DFT results

[GGA-PBEsol] Rh2ZnB2 in I4/mmm: ΔE_f = -0.36 eV/atom
[SevenNet-l3i5+D3(BJ) (machine-learned potential)] tetragonal BeZnGe2As4 in I-4, tetragonal, under uniaxial strain of +0.5% in the [110] direction: energy relative to the unstrained structure = 0.124 meV per atom, uniaxial stress (+ tensile, − compressive) = 0.374 GPa
[r²SCAN] monoclinic Y4Se3STe2 in C2, monoclinic: atomic volume = 31.7 Å^3/atom
[PBEsol+DMFT] hexagonal Ti2AlN in P63/mmc, hexagonal: maximum dynamically screened moment of a d shell in the paramagnetic state = 0.065 μB, maximum short-time (τ = 0) d-shell moment = 1.553 μB, quasiparticle mass renormalisation = 1.167
[HSE] cubic ordered Mg0.75Hg0.25Se in P-43m, cubic, +2.4% biaxial strain in (111), no Poisson relaxation: calculated direct band gap = 2.068 eV
[r²SCAN] hexagonal close-packed Ti, +3.6% shear, axes [0001] and [11-20]: density of electronic states g(E) within roughly 0.2 eV on either side of the Fermi level = 0.960 states/eV per atom, average Fermi velocity = 3.018 10⁵ m/s, direction-averaged Drude plasma frequency = 3.882 eV, directionally averaged resistivity–mean free path product = 11.99 10⁻¹⁶ Ω m², energy relative to the unstrained structure = 3.809 meV per atom, shear stress = 1.908 GPa; vs expt.: unstrained Ti (P63/mmc): plasma energy 2.52 eV (Drude fit by eye to infrared optical constants)
[r²SCAN] rutile IrO2, under uniaxial strain of +1.5% in the [001] direction: ⟨ε_⊥⟩ = -0.486 %
[rigid-ion Morse (force field)] trigonal SnGe2O6 in P-31m, trigonal: elastic stiffness constant C44 = 136.3 GPa, Voigt-Reuss-Hill Poisson ratio ν_VRH = 0.259, longitudinal sound velocity v_l (polycrystalline) = 8.057 km s⁻¹, speed of sound (shear waves, polycrystal) = 4.595 km s⁻¹, θ_D from elastic constants = 699.6 K
[optB88-vdW] rhombohedral Pb3Sb2S4Te2 in R-3m, rhombohedral: ΔE_f = -0.50 eV/atom
[HSE] orthorhombic CrAu5 in Cmmm, orthorhombic, -0.75% biaxial strain parallel to (001): calculated band-gap energy = 0.00 eV
[MS0] tetragonal CaZrPd2 in P4/mmm, tetragonal: atomic volume = 20.6 Å^3/atom
[r²SCAN] InGa3As4 in Pm: ρ = 5.366 g/cm^3, ⟨d_NN⟩ = 2.472 Å, unit cell dimension a = 6.713 Å, unit-cell edge length b = 4.069 Å, unit cell dimension c = 7.064 Å, interaxial angle β in the conventional cell = 90.00 degrees
[r2SCAN+rVV10] monoclinic SbSBr in C2/m, monoclinic: calculated direct band gap = 1.816 eV; vs expt.: SbSBr (Pnma): band gap 2.2 eV
[WC] PtPd3 in P-6m2: density of electronic states g(E) within roughly 0.2 eV on either side of the Fermi level = 2.055 states/eV per atom, average Fermi velocity = 2.531 10⁵ m/s, relative total energy (Pm-3m phase taken as zero) = 25.55 meV per atom
[MACE-MPA-0 (machine-learned potential)] hexagonal Mg3AuGa3Ge2 in P-62m, hexagonal: elastic stiffness constant C44 = 17.90 GPa, Voigt-Reuss-Hill Poisson ratio ν_VRH = 0.363, longitudinal sound velocity v_l (polycrystalline) = 3.646 km s⁻¹, speed of sound (shear waves, polycrystal) = 1.689 km s⁻¹, θ_D from elastic constants = 212.8 K
[rVV10] 3R-NbSe2 in R3m, -0.5% biaxial strain in the (0001) plane: density of electronic states g(E) within roughly 0.2 eV on either side of the Fermi level = 0.977 states/eV per atom, average Fermi velocity = 2.265 10⁵ m/s, energy relative to the unstrained structure = 0.579 meV per atom, average in-plane stress (σ_xx + σ_yy)/2 (tensile > 0) = -0.875 GPa
[PET-OMat-S (machine-learned potential)] tetragonal TiPd5Zn in P4/mmm, tetragonal: elastic stiffness constant C44 = 72.38 GPa, Voigt-Reuss-Hill Poisson ratio ν_VRH = 0.332, longitudinal sound velocity v_l (polycrystalline) = 4.601 km s⁻¹, speed of sound (shear waves, polycrystal) = 2.305 km s⁻¹, θ_D from elastic constants = 305.9 K
[HSE] GdKO2 in R-3m: net spin moment = 1.75 μB/atom
[rev-vdW-DF2] monoclinic BaAg2SiSe2Te2 in C2, monoclinic (remark: doubtful: it includes the strain energy of another functional's geometry): ΔE_f = -0.62 eV/atom
[evGW0@r2SCAN] triclinic Ba2Te2SeS in P1, triclinic, +2.4% biaxial strain parallel to (001): calculated band-gap energy = 2.19 eV
[rVV10] monoclinic SiSSe in C2/m, monoclinic, -1.5% biaxial strain parallel to (001): lowest zone-centre optic mode frequency (negative when imaginary) = 64.00 cm⁻¹
[r²SCAN] tetragonal InSn in P4/mmm, tetragonal: atomic volume = 27.1 Å^3/atom
[GGA-PBEsol] orthorhombic Al5PAs2Sb2 in Imm2, orthorhombic: electron band mass = 0.34 m_0
[HSE12s] tetragonal CaAuAlSi2 in I-4m2, tetragonal (remark: without LO-TO splitting): maximum zone-center phonon frequency (no LO-TO splitting) = 467 cm⁻¹